Simulation summary

Experimentally, ZrTiO4 (alloy, Pbcn) has a band gap of 3.65 eV (diffuse reflectance at room temperature). At the DFT-PBE level, ZrTiO4 in P-4m2 shows a calculated band gap of 2.4 eV.